Calculated properties

Formula; Space group; Case; Functional; Remark; Result; observed
BaIr3Ge2; P6/mmm; -; DFT-r2SCAN; -; volume 18.4 Å³/atom; -
Pd₇MoSe₁₆; R3̄; -; r2SCAN+rVV10; -; net magnetic moment 0.00 μB/atom; -
ScZn8Si7Sb16; I-4; -; HSEsol; -; formation energy -0.02 eV/atom; -
Ba₂CaUO₆; P2₁/c; -; DFT-r2SCAN; -; electronic permittivity by r2SCAN 3.97; -
Ba₂SrI₆; P6̄2m; -; r2SCAN+rVV10; -; net magnetic moment 0.00 μB/atom; -
RbInO; C2/m; -; r2SCAN+rVV10; -; calculated band gap 0.85 eV; -
α-AgSbS₂; Cc; no spin; DFT-r2SCAN; -; volume 22.6 Å³/atom; AgSbS2 (Cc): volume = 23.17 Å³/atom (diffraction)
In₂Se₅; C2; -; r2SCAN+rVV10; -; bulk modulus 18 GPa; -
double perovskite Ca₂CoTeO₆; -; -; r2SCAN+U; -; "density 5.11 g/cm³; energy above competing phases -16 meV/atom"; -
BiRhSe; P213; -; DFT-r2SCAN; -; "density 10.18 g/cm³; energy above competing phases -101 meV/atom; cohesive energy 3.88 eV/atom"; density = 10.47 g/cm³ (pyrite type, 298 K, ordered, X-ray density)
Rb2NpO4; I4/mmm; -; r2SCAN+U; -; bulk modulus 58 GPa; -
Tb(SO₃)Cl(010); Pnma; -; band alignment in G0W0 (on r2SCAN's bands); 4f levels left out; "ionisation energy by G0W0 at the most stable face 9.03 eV; electron affinity by G0W0 at the most stable face 1.10 eV"; -
Ti2FePd9; P4/mmm; -; DFT-r2SCAN; -; net magnetic moment 0.00 μB/atom; -
RbCO₂N₅; Cc; -; derived from HSE06, and from the study of self-trapping (r2SCAN, with the carrier's self-interaction removed), with any spin-orbit correction; -; calculated band gap, with any spin-orbit shift, less the depth of the self-trapped hole's level 2.27 eV; -
LiIr4Al3; Im-3m; -; DFT-r2SCAN; -; formation energy -0.88 eV/atom; -
NaIrSe2; R-3m; (0001) surface; r2SCAN+rVV10; -; surface energy 0.66 J/m2; -
Cu₇Cd₄Ge; P1̄; -; DFT-r2SCAN; -; "shear modulus 29 GPa; Young's modulus 79 GPa"; -
Na₃AgS₂; Ibam; -; DD-r2SCANH with spin-orbit coupling; -; excess of the least direct gap over the band gap by DD-r2SCANH 0.31 eV; -
Ta₅Be₂As; I4/mcm; -; DFT-r2SCAN; -; net magnetic moment 0.00 μB/atom; -
ScPd₂Si; Pnma; -; DFT-r2SCAN; -; net magnetic moment 0.00 μB/atom; -
Ga₂₇As₂₅N₂(101); P1; -; DFT-r2SCAN; may be polar; surface energy 0.85 J/m2; -
YGaI; P3̄m1; -; r2SCAN+rVV10; -; "barrier to sliding 1.17 meV/Å²; barrier to sliding, at the harder gap if there are two 1.17 meV/Å²"; -
Ag₂BeGeS₄(100); I4̄; -; DFT-r2SCAN; -; surface energy 0.60 J/m2; -
ZrSiO₄; I4₁/amd; -; DFT-r2SCAN; -; "depth of the self-trapped hole's level 1.27 eV; hole self-trapping energy 0.324 eV"; -
Ca₂In₂O₅; Pnma; -; DFT-HSE06; -; least vertical distance from the electrons' band to the next, near its edge, in HSE06, up to 5 eV 0.72 eV; -
vacancy-ordered double perovskite Rb₂SnBr₆; -; -; DFT-r2SCAN; -; net magnetic moment 0.00 μB/atom; -
ScNiGa₅(112); P4/mmm; no spin; DFT-r2SCAN; -; surface energy 0.96 J/m2; -
AgCuCdSiSe4; Pc; -; DFT-r2SCAN; -; calculated band gap 0.74 eV; -
TiVO₃; R3̄; -; r2SCAN+U; -; volume 10.5 Å³/atom; -
4H-SiC; -; Cr_{Si}; r2SCAN, against HSE06's band edges; -; "defect's donor level, below the conduction-band bottom 2.64 eV; defect's acceptor level, above the valence-band top 2.68 eV; defect's deepest level, from the nearer band edge 0.50 eV"; -
scheelite-type HfGeO₄; -; -; DFT-r2SCAN; -; static dielectric constant 16.2; -
Cr₂UO₆; P3̄1m; -; DFT-HSE06; -; calculated band gap 2.74 eV; -